Calculated properties

Q: What does hybrid DFT (HSE06) give for potassium bismuth hafnium oxide (KBiHf2O6) (space group R3, rhombohedral)?
A: The V/N is 14.0 Å³ per atom.

Task: estimate the DFT (r2SCAN) result for SnSi2O4 (space group Pmc2_1, orthorhombic).
Answer: V/N 11.5 Å³ per atom

Task: estimate the DFT (PBEsol) result for SbInF6 (space group R-3, rhombohedral) ((0001) plane strained biaxially by -0.75%).
Answer: V/N 17.0 Å³ per atom

Q: What does DFT (PBEsol) give for TlBa2PCl2 (space group P-6m2, hexagonal) ((0001) plane strained biaxially by +3%)?
A: The V/N is 34.6 Å³ per atom.

Task: estimate the PET-OMAD-S (machine-learned potential) result for IrPt2Ge4 (space group C2/m).
Answer: V/N 16.6 Å³ per atom

Task: estimate the BEEF-vdW result for O (space group Cmcm).
Answer: V/N 13.4 Å³ per atom

Task: estimate the rev-vdW-DF2 result for Sn2Ge2SeTe3 (space group Pm) (-1.6% uniaxial strain along [010]).
Answer: V/N 28.8 Å³ per atom

Q: What does DFT (PBEsol) give for intermetallic MgScSn6 (space group P4/mmm, tetragonal)?
A: The V/N is 24.2 Å³ per atom.

Q: What does DFT (PBEsol) give for intermetallic Ag4CuAl5 (space group P4/mmm, tetragonal)?
A: The V/N is 15.6 Å³ per atom.

Task: estimate the rVV10 result for CTe2 (space group P42/mnm).
Answer: V/N 34.9 Å³ per atom

Task: estimate the hybrid DFT (HSE06) result for Mn6Te5S (space group R3, rhombohedral) (-0.8% [11-20] uniaxial strain).
Answer: V/N 23.7 Å³ per atom

Task: estimate the PET-OMat-S (machine-learned potential) result for SnZnCu2S2Se2 (space group P1, triclinic).
Answer: V/N 22.0 Å³ per atom

Task: estimate the r2SCAN+D3(BJ) result for Bi8TeSe3O2 (space group Pm, monoclinic).
Answer: V/N 29.4 Å³ per atom

Q: What does DFT (PBEsol) give for Zr6CrSb2 (space group P-62m) (-1% uniaxial strain along [1-100])?
A: The V/N is 20.7 Å³ per atom.

Task: estimate the rev-vdW-DF2 result for Te3P4 (space group R-3m, rhombohedral).
Answer: V/N 22.6 Å³ per atom

Task: estimate the HSE06+D3 result for CH6N4O4 (space group P2_1/c, monoclinic).
Answer: V/N 8.8 Å³ per atom
In experiments on it, the volume is 9.09 Å³/atom (296 K, diffraction).

Task: estimate the PET-OMat-S (machine-learned potential) result for silver nickel sulfide (AgNiS2) (space group P6_3/mmc, hexagonal) ((0001) plane strained biaxially by +0.75%).
Answer: V/N 18.1 Å³ per atom

Task: estimate the DFT (PBEsol) result for intermetallic Pd3Au2AgIn2 (space group R3m, rhombohedral).
Answer: V/N 16.7 Å³ per atom

Q: What does MACE-MPA-0 (machine-learned potential) give for PbCdSTe (space group R3m) (+3% biaxial strain in the (0001) plane)?
A: The V/N is 28.7 Å³ per atom.

Q: What does PET-OMat-S (machine-learned potential) give for intermetallic Lu4FeZn3 (space group P4/mmm, tetragonal)?
A: The V/N is 20.3 Å³ per atom.

Q: What does DFT (PBEsol) give for strontium scandium sulfide (SrScS2) (space group P4/mmm, tetragonal)?
A: The V/N is 21.5 Å³ per atom.

Q: What does PET-MAD-S 1.6 (machine-learned potential) give for Ru2LaGeSi (space group I4mm, tetragonal) ((001) plane strained biaxially by +0.75%)?
A: The V/N is 18.5 Å³ per atom.

Task: estimate the DFT (LDA) result for calcium telluride (CaTe) (space group R-3m, rhombohedral).
Answer: V/N 39.0 Å³ per atom
As measured, CaTe (Fm-3m) has a volume of 31.93 Å³/atom (diffraction).

Task: estimate the non-SCC DFTB (tight binding) result for α-cristobalite SiO2 (space group P4_12_12, tetragonal).
Answer: V/N 13.5 Å³ per atom
Experiment gives SiO2 (P41212) a volume of 14.27 Å³/atom (diffraction).